Simulation summary

At the r2SCAN meta-GGA level, In7P3As3Sb (Imm2) (shear strain of +3.38% between the [100] and [001] directions) shows an avg. NN distance r_NN of 2.606 Å, a smallest first-neighbour distance of arsenic of 2.624 Å and a maximum distance from As to its first-shell neighbors of 2.658 Å.
At the rMS-RPBEl level, manganese nickel silicide (Mn3NiSi4) (R3) shows a DOS near E_F (about ±0.2 eV) of 0.475 states/eV per atom, a spin polarisation of the electronic states near the Fermi level of -18.35 % and a largest local magnetic moment (spin contribution) of 0.496 μB.
At the r2SCAN-L level, hexagonal Al4SiC4 (under biaxial strain of -3% in the (0001) plane) shows a conduction-band effective mass of 0.35 m_0.
At the r2SCAN meta-GGA level, CuIn3As2S2 (P-4m2) shows a ΔH_f of -0.49 eV per atom.
At the r2SCAN+D3(BJ) level, hafnium triselenide (P2_1/m) (under biaxial strain of -3% in the (001) plane) shows an optical constant n at 193 nm of 2.050 and an extinction coefficient κ (λ = 193 nm) of 2.279.
At the MVS level, YScTi2V2Ir4 (C222) shows a DOS near E_F (about ±0.2 eV) of 0.712 states/eV per atom.
According to GGA-PBEsol, AgGaSe2 (P3m1) has a DOS near E_F (about ±0.2 eV) of 0.116 states/eV per atom.
According to SOGGA11-X, stannite-type Cu2CdSiTe4 (under biaxial strain of -1.5% in the (100) plane) has a calculated lowest direct bandgap of 2.917 eV.
At the HISS level, hafnium niobium sulfide (HfNbS4) (P-3m1) (+2.4% axial strain in the [1-100] direction) shows a calculated bandgap energy of 0.00 eV.
At the MS1 level, beta-tungsten (remark: doubtful) shows a DOS near E_F (about ±0.2 eV) of 0.341 states/eV per atom.
According to HSE06 hybrid DFT, Cd5OTe4 (I-4m2) (-3.6% uniaxial strain along [001]) has a calculated bandgap energy of 1.34 eV.
According to r2SCAN meta-GGA, In4B3P7 (Imm2) (remark: doubtful) has a conduction-band effective mass of 0.33 m_0.
According to r2SCAN meta-GGA, silver calcium germanide (Ag2CaGe) (Fm-3m) has a DOS near E_F (about ±0.2 eV) of 0.190 states/eV per atom, an average Fermi velocity of 8.814 10⁵ m/s, a C11 of 64.52 GPa, a C12 of 66.38 GPa and a C44 of 18.98 GPa.
When AmO2 (Fm-3m) is measured, the volume is 12.95 Å³/atom (diffraction). At the r2SCAN-L level, AmO2 (Fm-3m) shows a cell volume per atom of 13.0 Å³/atom.
According to PBEsol+D3(BJ), ordered Cs1.5Rb0.5Se (Ibam) has a calculated bandgap energy of 1.73 eV.
According to r2SCAN meta-GGA, intermetallic Pt3Ir2Al (Cmmm) has a ΔH_f of -0.28 eV per atom.
At the PBEsol+DMFT level, intermetallic HfNi7 (P-6m2) shows a long-time d-shell moment in the paramagnet (maximum over sites) of 0.280 μB, a maximum instantaneous local moment of a d shell of 1.048 μB and a quasiparticle mass enhancement of 1.785.
According to HSE06 hybrid DFT, Hf3Sb4 (I4/mmm) has a DOS near E_F (about ±0.2 eV) of 0.387 states/eV per atom.
According to optPBE-vdW, intermetallic Cu2In3Au2 (C2/m) has a DOS near E_F (about ±0.2 eV) of 0.334 states/eV per atom.
According to revTPSS, tantalum gallium carbide (Ta3GaC2) (P6_3/mmc) has a DOS near E_F (about ±0.4 eV) of 0.217 states/eV per atom.
At the GGA-PBEsol level, Zr3CN2 (P-3m1) shows a ΔH_f of -1.53 eV per atom.
At the HSE06 hybrid DFT level, Y4N2STe2 (C2/m) (-1.6% uniaxial strain along [001]) shows a maximum distance from Y to its first-shell neighbors of 2.328 Å and a mean transverse strain ε_trans of 0.454 %.
According to PBEsol+DMFT, LuFeGa5 (P4/mmm) has a calculated bandgap energy of 0.00 eV.
According to r2SCAN meta-GGA, RhAlCu2 (Pmm2) has a DOS near E_F (about ±0.2 eV) of 0.388 states/eV per atom, an arithmetic mean of the Voigt and Reuss shear moduli of 73.03 GPa, a Young's modulus (Voigt–Reuss–Hill average) of 191.7 GPa, a Hill-averaged Poisson ratio of 0.313, a v_L (polycrystal) of 5.677 km/s and a polycrystalline transverse sound velocity of 2.964 km/s.